DFT results

Within HSE06 hybrid DFT, substitutional tin on the tellurium site in hexagonal zinc telluride (P63mc) (1-in-18 replacement) is found to have a computed widest gap near the Fermi level of 1.458 eV and a computed gap between filled and empty levels of 0.000 eV. Measurements on ZnTe (P63mc) find a band gap of 2.3 eV (nanostructure, micro-photoluminescence of single nanowires at room temperature).